DFT results

1. ordered Sn₀.₃₇₅Ge₀.₆₂₅ in P4̄3m: r2SCAN (remark: doubtful: it includes the strain energy of another functional's geometry) E_form 0.04 eV per atom
2. InAlGa2As3Sb in Cm: rSCAN (remark: doubtful: it includes the strain energy of another functional's geometry) E_form -0.41 eV per atom
3. Hf₃ZrTe₄SSe₃ in Cm: MACE-MPA-0 (machine-learned potential) (remark: doubtful: it includes the strain energy of another functional's geometry) E_form -1.11 eV per atom
4. La₅Sn₃I in P6₃/mcm: PBEsol E_form -0.94 eV per atom
5. Ba₄ZrTiSn₂O₁₂ in I4/mmm: MS2 (remark: doubtful: it includes the strain energy of another functional's geometry) E_form -2.92 eV per atom
6. C54 titanium disilicide in Fddd: r2SCAN (remark: doubtful: it includes the strain energy of another functional's geometry) E_form -0.52 eV per atom [experiment: formation enthalpy -160 kJ/mol, or -0.554 eV/atom (mass spectrometry)]
7. NiCu₅ in Cmmm: MACE-MPA-0 (machine-learned potential) E_form 0.01 eV per atom
8. Rb₂Cd₈As₅P in Pm: SevenNet-l3i5 (machine-learned potential) E_form -0.25 eV per atom
9. Ga2PAs in Cm: PBEsol E_form -0.34 eV per atom
10. ordered In₀.₄Ga₀.₆P in R3m: PET-OMat-S (machine-learned potential) E_form -0.31 eV per atom
11. ordered Ge₀.₅Si₀.₅O₂ in Pmn2₁: PBE+D3 (remark: doubtful: it includes the strain energy of another functional's geometry) E_form -2.16 eV per atom
12. Be₂CdZnSe₄ in Cm: PBEsol E_form -0.67 eV per atom
13. In4AlP3As2 in R3m: PBEsol E_form -0.24 eV per atom
14. ScIn₃O₆ in Pc: PBEsol (remark: doubtful: it includes the strain energy of another functional's geometry) E_form -2.09 eV per atom
15. Bi₄Sb₄S₆Te₅Se in Pm: r2SCAN+rVV10 (remark: doubtful: it includes the strain energy of another functional's geometry) E_form -0.33 eV per atom
16. Sc₂AlN₃ in P2/m: LDA E_form -2.05 eV per atom
17. CoNiAl₂ in P2₁: r2SCAN (remark: doubtful: it includes the strain energy of another functional's geometry) E_form -0.49 eV per atom
18. W2Ti2S5Te3 in Cm: PET-OMat-S (machine-learned potential) (remark: doubtful: it includes the strain energy of another functional's geometry) E_form -0.70 eV per atom
19. CuGa₂SiN₄ in P6̄m2: PET-OMAD-S (machine-learned potential) E_form -0.29 eV per atom
20. Ca₃Ag in Pm3̄m: r2SCAN E_form 0.00 eV per atom
21. In₂GaAsSb₂ in P3m1: PBE+D3(BJ) (remark: doubtful: it includes the strain energy of another functional's geometry) E_form -0.10 eV per atom
22. yttrium tantalate in I4̄m2: PBEsol (remark: doubtful: it includes the strain energy of another functional's geometry) E_form -3.26 eV per atom [experiment: YTaO4 (M' monoclinic, P2/c): formation enthalpy -2067 kJ/mol (powder, 298 K, oxide melt solution calorimetry with literature oxide enthalpies)]
23. TaMoS₄ in Cm, sheet, 1 layer: rev-vdW-DF2 (remark: doubtful: it includes the strain energy of another functional's geometry) E_form -1.07 eV per atom
24. TaNbAsP in Imm2: PBE (remark: doubtful: it includes the strain energy of another functional's geometry) E_form -0.78 eV per atom
25. Co2AlBi in P21: PBE E_form 0.14 eV per atom
26. CeZrO₂S₂ in R3m, sheet, 1 layer: LDA E_form -2.68 eV per atom
27. SnMoS4 in Pmmn: PBE+D3(BJ) E_form -0.44 eV per atom
28. Pt₄S₂Se₅Te in Cm: PBE (remark: doubtful: it includes the strain energy of another functional's geometry) E_form -0.33 eV per atom
29. Sn5S7Se3 in Cm, sheet, 1 layer: PET-OMAD-S+D3(BJ) (machine-learned potential) E_form -0.40 eV per atom
30. YNi2 in Fd-3m: SevenNet-0 (machine-learned potential) E_form -0.44 eV per atom
31. ZrPdTe₄ in C2/m: LAK (remark: doubtful: it includes the strain energy of another functional's geometry) E_form -0.39 eV per atom
32. Ga₂Al₂Sb₃As in Cm: SevenNet-0+D3(BJ) (machine-learned potential) E_form -0.15 eV per atom